| Formula | Space group | Case | Method | Remark | Result | experiment |
|---|---|---|---|---|---|---|
| Bi₂AuCuSr₄ | P4/mmm | - | DFT (PBEsol) | - | elastic constant C44 19.00 GPa; Poisson's ratio (Hill average) 0.256; longitudinal speed of sound in a polycrystal 3.108 km/s; transverse speed of sound in a polycrystal 1.781 km/s; elastic Debye temperature 189.1 K | - |
| BiPbRb | P6₃mc | - | SevenNet-0 (machine-learned potential) | - | elastic constant C44 4.90 GPa; Poisson's ratio (Hill average) 0.354; longitudinal speed of sound in a polycrystal 1.554 km/s; transverse speed of sound in a polycrystal 0.739 km/s; elastic Debye temperature 69.39 K | - |
| InFe₂Hf | P4/mmm | - | DFT (r2SCAN) | doubtful | elastic constant C44 76.37 GPa; orbital moment of the most magnetic element 0.086 μB; Poisson's ratio (Hill average) 0.355; longitudinal speed of sound in a polycrystal 3.860 km/s; transverse speed of sound in a polycrystal 1.829 km/s; elastic Debye temperature 240.8 K | - |
| Ru₂EuSiP | I4mm | - | PET-OMat-S (machine-learned potential) | - | elastic constant C44 75.45 GPa; Poisson's ratio (Hill average) 0.201; longitudinal speed of sound in a polycrystal 5.126 km/s; transverse speed of sound in a polycrystal 3.135 km/s; elastic Debye temperature 399.7 K | - |
| Hg₈AuAg₃Ti₄ | I4/mmm | - | MACE-MPA-0 (machine-learned potential) | - | elastic constant C44 43.91 GPa; Poisson's ratio (Hill average) 0.350; longitudinal speed of sound in a polycrystal 3.132 km/s; transverse speed of sound in a polycrystal 1.504 km/s; elastic Debye temperature 186.2 K | - |
| AgRu₂Nb | P4/mmm | - | PET-OMat-S (machine-learned potential) | - | elastic constant C44 151.3 GPa; Poisson's ratio (Hill average) 0.299; longitudinal speed of sound in a polycrystal 5.663 km/s; transverse speed of sound in a polycrystal 3.033 km/s; elastic Debye temperature 404.5 K | - |
| SnGe₁₁Si₂ | R3m | - | MACE-MPA-0 (machine-learned potential) | - | elastic constant C44 32.53 GPa; Poisson's ratio (Hill average) 0.275; Vickers hardness (empirical estimate) 5.623 GPa; longitudinal speed of sound in a polycrystal 4.960 km/s; transverse speed of sound in a polycrystal 2.762 km/s; elastic Debye temperature 319.0 K | - |
| UGe3 | Pm-3m | - | rVV10 | - | elastic constant C44 68.47 GPa; Poisson's ratio (Hill average) 0.265; longitudinal speed of sound in a polycrystal 4.180 km/s; transverse speed of sound in a polycrystal 2.362 km/s; elastic Debye temperature 291.9 K | - |
| Mg3Al2S6 | R3 | - | PET-OMAD-S (machine-learned potential) | - | elastic constant C44 17.40 GPa; Poisson's ratio (Hill average) 0.298; longitudinal speed of sound in a polycrystal 5.413 km/s; transverse speed of sound in a polycrystal 2.902 km/s; elastic Debye temperature 340.7 K | - |
| FeCaSrRaO₆ | F4̄3m | - | DFT (PBEsol) | - | elastic constant C44 27.53 GPa; largest spin moment on one atom 2.188 μB; Poisson's ratio (Hill average) 0.339; longitudinal speed of sound in a polycrystal 5.341 km/s; transverse speed of sound in a polycrystal 2.634 km/s; elastic Debye temperature 369.8 K | - |
| URh2Si2 | P4/nmm | - | PET-OMat-S (machine-learned potential) | - | elastic constant C44 62.66 GPa; Poisson's ratio (Hill average) 0.334; longitudinal speed of sound in a polycrystal 4.852 km/s; transverse speed of sound in a polycrystal 2.422 km/s; elastic Debye temperature 317.8 K | - |
| BaIrSnO6 | P312 | - | SevenNet-l3i5 (machine-learned potential) | - | elastic constant C44 31.81 GPa; Poisson's ratio (Hill average) 0.321; longitudinal speed of sound in a polycrystal 4.431 km/s; transverse speed of sound in a polycrystal 2.275 km/s; elastic Debye temperature 299.3 K | - |
| B₄NP₂As | P3m1 | - | PET-MAD-S 1.6 (machine-learned potential) | - | elastic constant C44 115.8 GPa; Poisson's ratio (Hill average) 0.274; Vickers hardness (empirical estimate) 14.39 GPa; longitudinal speed of sound in a polycrystal 9.057 km/s; transverse speed of sound in a polycrystal 5.050 km/s; elastic Debye temperature 757.8 K | - |
| AlPt₂Ti | P4/mmm | - | hybrid DFT (HSE06) | doubtful: differences from other cells or methods may come from unequal k-meshes, smearings or other settings | elastic constant C44 114.4 GPa | - |
| rock-salt HfN | - | - | hybrid DFT (HSE06) | - | elastic constant C44 129.8 GPa; Poisson's ratio (Hill average) 0.254; longitudinal speed of sound in a polycrystal 6.085 km/s; transverse speed of sound in a polycrystal 3.495 km/s; elastic Debye temperature 511.2 K | C44 150 GPa (295 K, neutron scattering), Poisson's ratio 0.25 (cubic), Debye temperature 291 K (NaCl type, 298 K, diffraction, X-ray Debye-Waller factors) |
| CdPb₄S₅ | I4 | - | PET-OMAD-S (machine-learned potential) | - | elastic constant C44 12.38 GPa; Poisson's ratio (Hill average) 0.316; longitudinal speed of sound in a polycrystal 3.294 km/s; transverse speed of sound in a polycrystal 1.708 km/s; elastic Debye temperature 195.8 K | - |
| Ga₃Co₄Mg | R3̄m | - | PET-OMat-S (machine-learned potential) | - | elastic constant C44 70.23 GPa; Poisson's ratio (Hill average) 0.275; longitudinal speed of sound in a polycrystal 5.762 km/s; transverse speed of sound in a polycrystal 3.212 km/s; elastic Debye temperature 462.0 K | - |
| Pd₂RhFe | P4/mmm | on the lattice of FeRhNi2 | PET-OMat-S (machine-learned potential) | - | elastic constant C44 222.9 GPa; Poisson's ratio (Hill average) 0.342; longitudinal speed of sound in a polycrystal 7.022 km/s; transverse speed of sound in a polycrystal 3.440 km/s; elastic Debye temperature 501.4 K | - |
| Ca₄P₂ClI | R3̄m | - | PET-OMat-S+D3(BJ) (machine-learned potential) | - | elastic constant C44 23.83 GPa; Poisson's ratio (Hill average) 0.230; longitudinal speed of sound in a polycrystal 4.921 km/s; transverse speed of sound in a polycrystal 2.913 km/s; elastic Debye temperature 322.3 K | - |
| Fe3Co3Pd4 | P3m1 | - | EAM (force field) | - | elastic constant C44 44.23 GPa; Poisson's ratio (Hill average) 0.357; longitudinal speed of sound in a polycrystal 4.821 km/s; transverse speed of sound in a polycrystal 2.272 km/s; elastic Debye temperature 324.4 K | - |
| Ga₂In₄P₃As₃ | P4̄m2 | - | PET-MAD-S 1.6 (machine-learned potential) | - | elastic constant C44 43.01 GPa; Poisson's ratio (Hill average) 0.277; Vickers hardness (empirical estimate) 4.972 GPa; longitudinal speed of sound in a polycrystal 4.601 km/s; transverse speed of sound in a polycrystal 2.555 km/s; elastic Debye temperature 289.2 K | - |
| Bi₂Ti₃ScP₂ | P3m1 | - | PET-MAD-S 1.6 (machine-learned potential) | - | elastic constant C44 80.56 GPa; Poisson's ratio (Hill average) 0.245; longitudinal speed of sound in a polycrystal 4.956 km/s; transverse speed of sound in a polycrystal 2.881 km/s; elastic Debye temperature 353.3 K | - |
| Al₂Ag₃Ta | P6₃/mmc | - | EAM (force field) | doubtful: it relaxed to a cell whose proportions differ from the given one's by over 8% | elastic constant C44 9.45 GPa; Poisson's ratio (Hill average) 0.389; longitudinal speed of sound in a polycrystal 3.729 km/s; transverse speed of sound in a polycrystal 1.592 km/s; elastic Debye temperature 204.5 K | - |
| PbCo2F6 | P-31m | - | SevenNet-l3i5 (machine-learned potential) | - | elastic constant C44 27.85 GPa; Poisson's ratio (Hill average) 0.356; longitudinal speed of sound in a polycrystal 4.092 km/s; transverse speed of sound in a polycrystal 1.936 km/s; elastic Debye temperature 262.8 K | - |
| K₆AsBi | P6̄m2 | - | SevenNet-l3i5 (machine-learned potential) | - | elastic constant C44 4.34 GPa; Poisson's ratio (Hill average) 0.328; longitudinal speed of sound in a polycrystal 2.631 km/s; transverse speed of sound in a polycrystal 1.330 km/s; elastic Debye temperature 126.8 K | - |
| Sc2V3Fe | P63/mmc | on the lattice of Sc2Mn3Fe | SevenNet-l3i5 (machine-learned potential) | - | elastic constant C44 8.48 GPa; Poisson's ratio (Hill average) 0.474; longitudinal speed of sound in a polycrystal 5.601 km/s; transverse speed of sound in a polycrystal 1.235 km/s; elastic Debye temperature 174.1 K | - |
| CdAg₃ | Pm3̄m | - | optPBE-vdW | - | elastic constant C44 36.28 GPa; Poisson's ratio (Hill average) 0.365; longitudinal speed of sound in a polycrystal 3.401 km/s; transverse speed of sound in a polycrystal 1.568 km/s; elastic Debye temperature 197.7 K | - |
| AlCuAg₂Sc₄ | R3̄m | - | HSE03 | doubtful: differences from other cells or methods may come from unequal k-meshes, smearings or other settings | elastic constant C44 36.93 GPa | - |
| Y₂SrS₃ | P3̄m1 | P3m1 order with 33% unlike pairs | MACE-MPA-0 (machine-learned potential) | - | elastic constant C44 61.24 GPa; highest zone-centre vibration of the computed cell 268.8 cm⁻¹; Poisson's ratio (Hill average) 0.252; longitudinal speed of sound in a polycrystal 5.512 km/s; transverse speed of sound in a polycrystal 3.175 km/s; elastic Debye temperature 368.5 K | - |
| BiTlNaCs | R3m | - | PET-OMat-S (machine-learned potential) | - | elastic constant C44 5.18 GPa; Poisson's ratio (Hill average) 0.279; longitudinal speed of sound in a polycrystal 1.826 km/s; transverse speed of sound in a polycrystal 1.012 km/s; elastic Debye temperature 94.99 K | - |
| AlGa₃PSb₃ | R3m | - | PET-OMAD-S (machine-learned potential) | - | elastic constant C44 25.11 GPa; Poisson's ratio (Hill average) 0.277; Vickers hardness (empirical estimate) 4.232 GPa; longitudinal speed of sound in a polycrystal 4.277 km/s; transverse speed of sound in a polycrystal 2.377 km/s; elastic Debye temperature 264.5 K | - |
| SnIn₂Ag₆Sb | P6̄m2 | - | SevenNet-0 (machine-learned potential) | - | elastic constant C44 3.67 GPa; Poisson's ratio (Hill average) 0.464 | - |